DFT results

With HSE06, we obtain for MgB4 (space group No. 62) ((001) in-plane biaxial strain of +3.6%) a mean atomic volume of 9.2 A^3/atom. Experiment gives unstrained MgB4 (Pnma) a volume of 9.04 Å³/atom (diffraction).